Computed values

## PbCd3SeTe3 (Pmm2), under biaxial strain of +0.5% in the (001) plane
B3LYP results
calculated direct gap E_g,dir: 2.582 eV

## Hf4CrN4 (I4/m)
BLYP results
near-Fermi-level density of states (DOS, window half-width ≈ 0.2 eV): 0.302 states/eV per atom
spin polarization near the Fermi level: -38.54 %
maximum spin magnetic moment on a single atom: 0.670 Bohr magnetons

## HfV3S5Te3 (P3m1)
MACE-MPA-0 (machine-learned potential) results
remark: doubtful: it includes the strain energy of another functional's geometry
ΔE_f: -0.71 eV/atom

## vanadium(II) oxide (R-3m), initial structure: C2/m
N12 results
near-Fermi-level density of states (DOS, window half-width ≈ 0.4 eV): 0.708 states/eV per atom
energy relative to the R-3m phase: 1.37 meV/atom

## HfTiVTa2C5 (Pm)
r2SCAN+SOC results
near-Fermi-level density of states (DOS, window half-width ≈ 0.4 eV): 0.312 states/eV per atom

## cadmium gallium oxide (P-42m)
r2SCAN results
bulk modulus K: 101 GPa

## BiSc3O6 (R-3), constrained to the YSc3O6 lattice
HSE06 results
photon energy at which the absorption coefficient reaches 10 μm⁻¹: 5.033 eV
R(589 nm): 12.42 %
n(589 nm): 2.088
extinction coefficient κ (λ = 589 nm): 0.000
n(193 nm): 2.565
extinction coefficient κ (λ = 193 nm): 0.542

## cubic Laves phase NbCr2, at a pressure of 1.5 GPa
r2SCAN results
cell parameter a: 6.883 Å
volumetric mass density: 8.020 g/cm^3
average nearest-neighbor distance: 2.574 Å
d_min(Nb–first shell): 2.854 Å
longest Nb bond length in the first coordination shell: 2.981 Å
relative volume variation: -0.602 %
observed: NbCr2 (Fd-3m) at ambient pressure: a = 6.991 Å (polycrystal, powder X-ray diffraction), density = 7.7 g/cm³

## Sc3IrZn2 (P4/mmm)
LDA results
near-Fermi-level density of states (DOS, window half-width ≈ 0.4 eV): 0.697 states/eV per atom

## BeMgO2 (I-42d)
TM results
volume per atom: 9.1 Å³ per atom

## In4GaP4As (R3m)
SOGGA11 results
ΔE_f: -0.20 eV/atom

## Ba3V2O8 (R-3m), +1% biaxial strain in the (0001) plane
GW (G₀W₀@r2SCAN) results
calculated VBM–CBM gap: 6.25 eV
observed: unstrained Ba3V2O8 (R-3m): optical gap = 3.57 eV (powder, diffuse reflectance edge)

## V3Re2Al (P4/mmm)
optB88-vdW results
remark: doubtful: it includes the strain energy of another functional's geometry
ΔE_f: -0.28 eV/atom

## Na3AuS2 (R32)
MACE-MPA-0 (machine-learned potential) results
volume per atom: 30.6 Å³ per atom
observed: Na3AuS2 (R-3c): volume = 23.31 Å³/atom (diffraction)

## AgAu5In4Sb4 (P-1), under biaxial strain of +1% in the (100) plane
r2SCAN results
near-Fermi-level density of states (DOS, window half-width ≈ 0.4 eV): 0.370 states/eV per atom
elastic strain energy: 1.408 meV/atom
mean in-plane stress σ_∥ (positive = tensile): 0.910 GPa

## MgRh4CoGa2 (P4/mmm)
PBEsol results
calculated VBM–CBM gap: 0.00 eV